r²SCAN run on Li2SnN2 (P-3m1), neutral Li vacancy, 45-atom cell, from the pure elements (remark: doubtful: it includes the strain energy of another functional's geometry) finished: formation energy E_f = 2.53 eV
r²SCAN run on (112̄0) MgSiN₂ surface (R3m), thickness t = 9.2 Å finished: theoretical direct gap Eg,dir = 1.971 eV; vs experiment: MgSiN2 (Pna21): smallest direct gap 6.35 eV (film, optical transmittance)
HSE run on (010) TaVO₅ surface (P2₁/m), thickness t = 7.4 Å finished: ionization potential (IP) = 7.68 eV
GGA-PBE run on BiInO3 (Pnma), (100) surface, 12.2 Å film finished: ionization potential (IP) = 5.80 eV
HSE run on (100) Al₂O₃ surface (Pbcn), thickness t = 14.2 Å finished: ionization potential (IP) = 7.23 eV
GGA-PBE run on ordered Hf₀.₅Zr₀.₅O₂, (010) thin film, roughly 10 angstroms thick, using the ordered phase's crystallographic axes finished: a-axis lattice constant = 5.105 Å, lattice parameter b = 5.295 Å, mean distance to the closest neighbouring atom = 2.065 Å, thickness between the outermost atoms = 9.374 Å
GGA-PBE run on (112̄0) LaLuO₃ surface (P3m1), thickness t = 5.6 Å finished: theoretical energy gap = 2.46 eV; vs experiment: LaLuO3 (Pnma): optical gap 5.6 eV (at an unstated temperature, on a single crystal)
r²SCAN run on RuPt₂NiAl₄ (Pmmm) finished: N(E) within ~0.4 eV of EF = 0.335 states/eV per atom, Hill-averaged shear modulus GH = 70.89 GPa, E_Hill = 190.5 GPa, Poisson's ratio νH in the Hill approximation = 0.344, longitudinal wave speed cL in a polycrystal = 5.402 km s⁻¹, polycrystalline transverse sound velocity = 2.637 km s⁻¹
GGA-PBEsol run on ordered In₀.₅Ga₀.₅P₀.₅As₀.₅ (P1) finished: a-axis lattice constant = 4.060 Å, lattice parameter b = 6.725 Å, c-axis lattice parameter = 10.74 Å
GGA-PBE run on Nb₂CN (Pmm2), neutral vacant Nb site (Va_Nb) (next to 4 C and 2 N), cell size N_atoms = 32 finished: N(E) within ~0.4 eV of EF = 0.465 states/eV per atom
GGA-PBEsol run on (110) D03 TaW₃ surface, thickness t = 6.7 Å finished: specific surface energy = 3.54 J m-2
LDA run on WMoSi4 (Cmme), (110) surface, 3.9 Å film finished: work function Φ = 5.20 eV
GGA-PBEsol run on Ti₂NbTa₂C₅ (Cm) finished: N(E) within ~0.4 eV of EF = 0.310 states/eV per atom
r²SCAN run on CoNi6 (C2/m), (100) surface, 5.0 Å film finished: N(E) within ~0.2 eV of EF = 1.154 states/eV per atom, near-EF spin polarization = -70.92 %, highest spin magnetic moment among all atomic sites = 1.915 Bohr magnetons
GGA-PBEsol run on (112̄0) CdSnPAs surface (R3m), thickness t = 6.4 Å (remark: doubtful) finished: N(E) within ~0.2 eV of EF = 0.226 states/eV per atom
GGA-PBE run on (110) ordered In₀.₅Al₀.₅N surface (I4̄2d), thickness t = 8.4 Å finished: electron affinity = 4.36 eV